DFT results

[PET-OMat-S (machine-learned potential)] hexagonal AgMnO2 (P6_3/mmc): cell volume per atom = 13 A^3/atom
[PBEsol] orthorhombic Fe2GaN3 (Imm2), biaxially strained by -1.2% in the (100) plane: cell volume per atom = 10 A^3/atom
[PBEsol] orthorhombic Ba2FeNbO6 (Amm2), AFM, alternating (100) planes: magnetic moment = 0.0 μB/atom
[rev-vdW-DF2] hexagonal TiWN2 (P-6m2), (0001) biaxial strain, ε∥ = +2%, ε⊥ = 0 (remark: doubtful: the average over energy may be far from the value at the Fermi level itself, and can even change the other way): density of electronic states g(E) within roughly 0.2 eV on either side of the Fermi level = 0.484 states/eV per atom
[PBEsol] monoclinic Ti4CrMoN6 (C2/m), uniaxially strained by +1.2% along [100]: density of electronic states g(E) within roughly 0.4 eV on either side of the Fermi level = 0.460 states/eV per atom, spin polarization near EF = 5.37 %, largest local spin magnetic moment μ_spin = 1.799 μB, strain energy = 1.600 meV/atom, axial stress under uniaxial loading (tensile positive) = 4.462 GPa
[HSE06@PBE] thortveitite-type Mg2As2O7, uniaxially strained by -1.6% along [100]: calculated band-gap energy = 5.2 eV
[PBE] rhombohedral ordered Ge0.75Si0.25 (R-3m), biaxially strained by +1.5% in the (0001) plane (remark: without LO-TO splitting): top zone-centre optical mode = 446 1/cm
[PBEsol] TiHfPTe2, freestanding sheet: workfunction = 5.0 eV
[PBE+D3(BJ)] monoclinic ordered SnS1.5Se0.5 (P2_1/m), biaxially strained by -0.75% in the (001) plane: strain energy = 1.185 meV/atom, ⟨σ∥⟩ (tension positive) = -1.064 GPa
[TPSS] orthorhombic BC2O (P222_1): DOS at EF = 0.274 states/eV per atom
[PBEsol] PtS (P42/mmc), +3% biaxial strain in the (100) plane: lowest ω_opt(Γ) (< 0 if imaginary) = 101.4 1/cm
[PET-OMat-S (machine-learned potential)] V2MoN3 (Immm) (remark: without LO-TO splitting): top zone-centre optical mode = 560 1/cm
[LDA] NaCl-type InTe, biaxially strained by -0.5% in the (001) plane: lowest ω_opt(Γ) (< 0 if imaginary) = 87.86 1/cm
[PW91] hexagonal LaTiAl4 (P6/mmm): density of electronic states g(E) within roughly 0.2 eV on either side of the Fermi level = 0.611 states/eV per atom
[PBEsol] rhombohedral ThP2C (R-3m) (remark: doubtful: the cell is unstable against strain in DFT): elastic tensor component C11 = 61.63 GPa, elastic tensor component C12 = 269.4 GPa, elastic tensor component C13 = 52.11 GPa, elastic tensor component C33 = 188.5 GPa, elastic tensor component C44 = 20.19 GPa
[RPBE] orthorhombic Ta2ZnSi (Pmmm), lattice parameters set to Ta2ZnGe values: calculated band-gap energy = 0.0 eV
[PBE0] La2Hf2O5Se2 (I4/mmm), at 4 GPa: calculated band-gap energy = 3.4 eV
[PBEsol] Zr3NbC4 (R-3m), +2% biaxial strain in the (0001) plane: cell volume per atom = 13 A^3/atom
[LDA] trigonal ordered Cd0.5Hg0.5S (P3m1): cell volume per atom = 24 A^3/atom
[r2SCAN+D3(BJ)] trigonal InGa3Se3S (P3m1): mh* (harmonic average over directions) = 0.336 m0
[LDA] cubic Ge2HfTiO6 (Fm-3m) (remark: doubtful): mh* (harmonic average over directions) = 1.515 m0
[PET-OMat-S (machine-learned potential)] MnPtS2 (C2/m): cell volume per atom = 18 A^3/atom
[PBE+D3(BJ)] HfSn3S2Se6 (P3m1): lowest ω_opt(Γ) (< 0 if imaginary) = 18.05 1/cm
[PBEsol] orthorhombic ordered Hf0.5Zr0.5Se2 (Pmmn) (remark: doubtful: it includes the strain energy of another functional's geometry): formation energy per atom = -1.1 eV per atom
[PBEsol] tetragonal BaMn2P2 (I4/mmm): ρ = 5.788 g/cm³, average nearest-neighbor distance = 2.451 angstrom, lattice parameter a = 3.753 angstrom, c-axis length = 12.60 angstrom, average of the 4 shortest interatomic distances from the Mn site = 2.245 angstrom
[revPBE] rhombohedral ordered Mg0.5Zn0.5O (R3m): cell volume per atom = 13 A^3/atom
[PET-OMat-S (machine-learned potential)] 3C-SiC (F-43m), biaxially strained by -2% in the (111) plane: cell volume per atom = 10 A^3/atom; vs experimental value: unstrained SiC (F-43m): volume = 10.35 Å³/atom (diffraction)
[PBEsol] tetragonal ZrO2 (P4_2/nmc), biaxially strained by -2.4% in the (001) plane: cell volume per atom = 11 A^3/atom; vs experimental value: unstrained ZrO2 (P42/nmc): volume = 11.16 Å³/atom (diffraction)
[PBE+U] tetragonal NaLaVO4 (P4/nmm): lattice parameter a = 3.839 angstrom, c-axis length = 12.65 angstrom
[PET-OMAD-S+D3(BJ) (machine-learned potential)] AgCuS (Cmcm), -1.2% biaxial strain in the (010) plane (remark: doubtful: it relaxed to a cell whose proportions differ from the given one's by over 8%): cell volume per atom = 16 A^3/atom; vs experimental value: unstrained AgCuS (Cmcm): volume = 18.00 Å³/atom (diffraction)
[PBEsol] trigonal CaZn2N2 (P-3m1): formation energy per atom = -0.5 eV per atom
[PBE] trigonal AlSbO4 (P3_121), at p = 6 GPa (remark: doubtful): mh* (harmonic average over directions) = 7.090 m0